2H-SiC (space group P63mc), +0.5% uniaxial strain along [0001] by GGA-PBE => average transverse strain -0.040 %
Hf<sub>2</sub>TiNiSi<sub>4</sub> (space group Pm) by MACE-MPA-0 (machine-learned potential) (remark: without LO-TO splitting) => highest phonon wavenumber at q = 0 (without LO–TO splitting) 387 cm^-1
Sn<sub>3</sub>PbO<sub>4</sub> (space group Cm) by LDA => calculated lowest direct band-gap energy E<sub>dir</sub> 1.262 eV
LaAlSc<sub>2</sub>O<sub>6</sub> (space group P-3m1) by LDA => hole effective mass m<sub>h</sub>* harmonically averaged over directions 1.260 m_0
Zn<sub>2</sub>InAl<sub>3</sub>O<sub>8</sub> (space group Cm), -1% [100] uniaxial strain by MACE-MPA-0 (machine-learned potential) => E(ε) − E(0) 0.820 meV atom⁻¹, uniaxial stress σ (positive in tension) -2.422 GPa
alpha-Sn (space group Fd-3m) by LDA (remark: doubtful) => electronic density of states near the Fermi level (within about 0.2 eV) 0.106 states/eV per atom
Mg<sub>2</sub>Zn<sub>2</sub>S<sub>3</sub>Te (space group P3m1) by GGA-PBE => mean atomic volume 24 A^3/atom
SnGe5Si2 (space group P3m1), P3m1 order with 30% unlike pairs by LDA (remark: doubtful: it includes the strain energy of another functional's geometry) => configurational energy relative to the ordered P3m1 structure containing 20% unlike pairs 0.438 meV atom⁻¹
Fe<sub>3</sub>Co (space group Cmmm), -3% [010] uniaxial strain by GGA-PBE (remark: doubtful) => E(ε) − E(0) 7.936 meV atom⁻¹
NaMoO<sub>3</sub> (space group Pm-3m) by PET-MAD-S 1.6 (machine-learned potential) => bulk modulus 181 GPa
V2CO (space group R-3m), -4.5% biaxial strain in the (0001) plane by GGA-PBEsol => mean atomic volume 9 A^3/atom
ordered Mg<sub>0.5</sub>Zn<sub>0.5</sub>O (space group Pmn2<sub>1</sub>) by LDA => total-energy difference E − E(ordered Pm) -0.857 meV atom⁻¹
ordered Mg<sub>0.5</sub>Zn<sub>0.5</sub>F<sub>2</sub> (space group Cmmm) by SevenNet-l3i5 (machine-learned potential) => bulk modulus 94 GPa
Hg<sub>7</sub>ZnSe<sub>3</sub>Te<sub>5</sub> (space group R3m), +1.5% (0001) biaxial strain by PET-OMAD-S (machine-learned potential) => mean atomic volume 32 A^3/atom
Mg3Si (space group P63/m) by GGA-PBE (remark: doubtful: it includes the strain energy of another functional's geometry) => formation energy 0.1 eV per atom
TaSbO<sub>5</sub> (space group Pmc2<sub>1</sub>) by PET-OMat-S (machine-learned potential) => bulk modulus 180 GPa
ordered BiTe<sub>0.5</sub>Se<sub>0.5</sub> (space group P3m1), +1% (0001) biaxial strain by HSE06@PBE (remark: doubtful: the step to a band edge, which was taken from another method's bands, may not hold here) => calculated lowest direct band-gap energy E<sub>dir</sub> 0.402 eV
RhCu (space group P-6m2), +2% biaxial (0001) strain at constant perpendicular cell length by CHGNet 0.3.0 (machine-learned potential) => E(ε) − E(0) 13.93 meV atom⁻¹, average in-plane stress (σ<sub>xx</sub> + σ<sub>yy</sub>)/2 (tensile > 0) 7.966 GPa
SiGe (space group Cm), +0.8% biaxial strain in the (010) plane by GFN1-xTB (tight binding) => lowest zone-center optical phonon frequency (negative if imaginary) 77.99 cm^-1
zircon-type LuVO<sub>4</sub> (space group I4<sub>1</sub>/amd), +1.5% [001] uniaxial strain by GGA-PBE (remark: without LO-TO splitting) => highest phonon wavenumber at q = 0 (without LO–TO splitting) 879 cm^-1 [experiment: unstrained LuVO4 (I41/amd): highest zone-centre phonon = 901 cm⁻¹ (Raman)]
InGa2As3 (space group P3m1) by GGA-PBE => mean atomic volume 26 A^3/atom
KLaTi<sub>2</sub>O<sub>6</sub> (space group Amm2), +2.4% shear deformation between [001] and [100] by GGA-PBE (remark: doubtful) => hole effective mass m<sub>h</sub>* harmonically averaged over directions 1.293 m_0
Zr<sub>3</sub>Sn<sub>3</sub>N<sub>8</sub> (space group P-6), at a pressure of 10 GPa by HSE06@PBE => calculated lowest direct band-gap energy E<sub>dir</sub> 2.107 eV
ordered Sb<sub>2</sub>Te<sub>1.5</sub>Se<sub>1.5</sub> (space group Cm), -2.25% (001) biaxial strain by PET-OMAD-S (machine-learned potential) => mean atomic volume 28 A^3/atom
Sr<sub>3</sub>GeSe (space group P3m1) by GGA-PBEsol => conduction-band effective mass 0.17 m_0
BaCdPb2 (space group Amm2), on the lattice of BaCdSn2 by GGA-PBEsol => average nearest-neighbor distance ⟨d<sub>NN</sub>⟩ 3.149 Å, mean radius of the first coordination shell around the lead site 3.205 Å
ScGaIn<sub>2</sub>O<sub>6</sub> (space group R3), +1.8% shear deformation between [11-20] and [0001] by GGA-PBEsol (remark: doubtful) => hole effective mass m<sub>h</sub>* harmonically averaged over directions 1.984 m_0
BiVSe<sub>4</sub> (space group P-6m2), +1% (0001) biaxial strain by AM05 => electronic density of states near the Fermi level (within about 0.2 eV) 0.581 states/eV per atom, spin polarization ratio near the Fermi energy -16.70 %, largest single-site spin moment (m<sub>max</sub>) 1.006 μB
Zr<sub>2</sub>PtNiSi<sub>4</sub> (space group Pm), +1% (001) biaxial strain by GGA-PBE => maximum first-shell Ni–neighbour separation r<sub>max</sub> 2.807 Å, out-of-plane strain normal to (001) -1.045 %
TiNbN<sub>2</sub> (space group Imma) by GGA-PBE => formation energy -1.3 eV per atom
KTlAl<sub>2</sub>Cl<sub>8</sub> (space group Cmmm) by PET-MAD-S 1.6 (machine-learned potential) (remark: without LO-TO splitting) => highest phonon wavenumber at q = 0 (without LO–TO splitting) 382 cm^-1
ZrSe<sub>2</sub> (space group P-3m1), -2% [1-100] uniaxial strain by GFN1-xTB (tight binding) (remark: doubtful: it relaxed to a cell whose proportions differ from the given one's by over 8%) => mean atomic volume 24 A^3/atom